Simulation summary

InGaSe2, sheet, +2% uniaxial strain along a shortest lattice vector / LDA / lowest optical phonon at the zone centre (negative if imaginary): 43.88 cm⁻¹
Ga5AlN6 (Cm, monoclinic) / GGA-PBEsol / hole mass (harmonic mean over directions): 0.472 m_e
Pb3S2Te (I4/mmm, tetragonal), [001] axis strained uniaxially by -1.5% / r2SCAN+rVV10 / energy relative to the unstrained cell: 2.869 meV/atom / uniaxial stress, positive in tension: -2.179 GPa
gallium antimonide / GGA-PBEsol / density: 5.568 g/cm³ / mean distance to the nearest neighbour: 2.647 Å / lattice constant a: 6.113 Å / shortest distance from Ga to another atom: 2.647 Å [expt.: density 5.613 g/cm³ (300 K), a = 6.095 Å (diamond-like)]
Zn2HfSnO6 (R3, rhombohedral) / SevenNet-l3i5 (machine-learned potential) / bulk modulus: 163 GPa
Sn4ZnSe5 (I4/mmm, tetragonal) / MACE-MPA-0 (machine-learned potential) / volume: 28 Å³ per atom
wurtzite beryllium oxide / HSE06@PBE / theoretical band gap: 9.5 eV [expt.: band gap 10.6 eV]
Si6Ge5Sn (P3m1) / PET-OMat-S (machine-learned potential) / lowest optical phonon at the zone centre (negative if imaginary): 39.77 cm⁻¹
rock-salt chromium nitride (Fm-3m, cubic) / MACE-MPA-0 (machine-learned potential) (remark: not the ground state) / bulk modulus: 145 GPa [expt.: bulk modulus 257 GPa (powder, 300 K, synchrotron X-ray diffraction in a large-volume press)]
Co3Sn2S2 (R-3m, rhombohedral), magnetic moments reversed on every other (0001) plane / vdW-DF-cx / density of states within about 0.4 eV of the Fermi level: 0.619 states/eV per atom
Ge11Si (Cm, monoclinic), ε_biax = +1% in the (010) plane / GFN1-xTB (tight binding) / energy relative to the unstrained cell: 1.930 meV/atom / mean in-plane stress, positive in tension: 1.259 GPa
Li2CuSb (F-43m, cubic), ε_biax = -1% in the (001) plane / revPBE (remark: without LO-TO splitting) / highest zone-center phonon frequency: 347 cm⁻¹